Simulation summary

Task: estimate the LDA result for SnGeC4 [P3m1].
Answer: volume 10.5 Å³ per atom

Task: estimate the r2SCAN result for BaAg2Ga3 [P6/mmm].
Answer: volume 21.4 Å³ per atom

Q: What does r2SCAN give for NaCdF3 [R3c] (ε_[11-20] = -1%, uniaxial)?
A: The volume is 14.2 Å³ per atom.

Q: What does PBEsol give for CoAg2CuIn2 [P3m1]?
A: The volume is 16.0 Å³ per atom.

Task: estimate the HSE03 result for Y2TeS [R3m].
Answer: volume 24.7 Å³ per atom

Task: estimate the r2SCAN result for Sn6Ge7Pb3 [Pm].
Answer: volume 30.8 Å³ per atom

Task: estimate the r2SCAN result for GaAl4AsSb4 [Imm2] (at p = 2 GPa).
Answer: volume 27.2 Å³ per atom

Task: estimate the PBEsol result for HgMgSeTe [P3m1].
Answer: volume 30.8 Å³ per atom

Task: estimate the WC result for CaAuSb [P63mc] (+0.8% biaxial strain parallel to (10-10)).
Answer: volume 24.0 Å³ per atom
Measurements on unstrained CaAuSb (P63/mmc) find a volume of 23.85 Å³/atom (diffraction).

Task: estimate the PBEsol result for ZrCrSi4C6 [Pmm2] (-3% uniaxial strain along [001]).
Answer: volume 11.1 Å³ per atom

Q: What does r2SCAN give for Sc4Bi3Se [Cmmm]?
A: The volume is 25.5 Å³ per atom.

Q: What does PET-OMat-S (machine-learned potential) give for InGa3Sb3As [R3m]?
A: The volume is 29.9 Å³ per atom.